[DFT-PBEsol] Bi1 Fe2 O6 Ti1 in R3: density of states within about 0.2 eV of the Fermi level = 0.778 states/eV per atom, spin polarisation near the Fermi level = 17.91 %, largest spin moment on one atom = 3.540 μB
[AM05] InAlO3 in R-3c: mean electron mass = 0.29 m_e
[DFT-PBE] HfTiN in Cmmm, -3% biaxial strain in the (010) plane, other dimensions held: mean distance to the nearest neighbour = 2.095 Å, shortest distance from N to its first shell of neighbours = 2.049 Å, longest distance from N to its first shell of neighbours = 2.200 Å
[PET-OMat-S (machine-learned potential)] Al3O4 in Fd-3m: lowest optical phonon at the zone centre (negative if imaginary) = -50.43 cm⁻¹
[DFT-PBEsol] InAl5N6 in P3m1, at 20 GPa: lowest optical phonon at the zone centre (negative if imaginary) = 67.33 cm⁻¹, mean electronic relative permittivity = 4.917, long-wavelength refractive index (mean over directions) = 2.217
[GFN1-xTB (tight binding)] ordered Ga0.4Al0.6As in I-4m2, at 6 GPa: volume = 20.9 Å³/atom
[DFT-r2SCAN] Cu1 In1 O4 Sc2 in P-6m2: lowest optical phonon at the zone centre (negative if imaginary) = 47.82 cm⁻¹
[PET-OMAD-S (machine-learned potential)] Al6 As1 N5 in Pm: energy of formation = -1.07 eV/atom
[MACE-MPA-0 (machine-learned potential)] zinc-blende scandium mononitride: volume = 14.7 Å³/atom; vs measured: ScN (Fm-3m): volume = 11.46 Å³/atom (diffraction)
[DFT-r2SCAN] In4 Mg3 N8 Zn3 in C2: volume = 13.7 Å³/atom
[DFT-PBEsol] rutile zinc difluoride (remark: doubtful): hole mass (harmonic mean over directions) = 3.017 m_e
[WC] YTaO4 (yttrium orthotantalate) in P21: hole mass (harmonic mean over directions) = 1.877 m_e